DFT results

Compound	Symmetry	Case	Functional	Remark	Result	measured
NbZrSi2O8	I-4m2	-	WC	doubtful: it includes the strain energy of another functional's geometry	heat of formation -2.97 eV per atom	-
WSSe	-	two-dimensional structure	PBE	without LO-TO splitting	highest-frequency Γ mode without LO–TO splitting 411 cm^-1	-
bcc Si	-	-	optB88-vdW	-	atomic volume 15.8 A^3/atom	Si (Fd-3m): volume = 20.02 Å³/atom (diffraction)
GeSn2N4	P21/m	+1% uniaxial strain along [001]	HSE06@PBE	-	calculated minimum direct band gap 1.782 eV	-
barium strontium hafnium oxide BaSrHf2O6	P4/mmm, tetragonal	lattice fixed to that of BaSrTi2O6	PET-OMAD-S (machine-learned potential)	-	stiffness matrix element C44 89.53 GPa; Hill-averaged Poisson ratio 0.307; longitudinal wave speed cL in a polycrystal 7.227 km/s; speed of sound (shear waves, polycrystal) 3.817 km/s; θD from elastic constants 552.4 K	-
Ti2Ni2GeSi3	Pm	+2% biaxial strain in the (001) plane	LDA	-	atomic volume 13.5 A^3/atom	-
Mg5Zn2O7	R-3m	-	CHGNet 0.3.0 (machine-learned potential)	-	atomic volume 9.8 A^3/atom	-
scandium aluminum oxide ScAlO3	R3c, rhombohedral	-	rSCAN	-	harmonic average of the effective mass of holes over crystal directions 1.129 m_e	-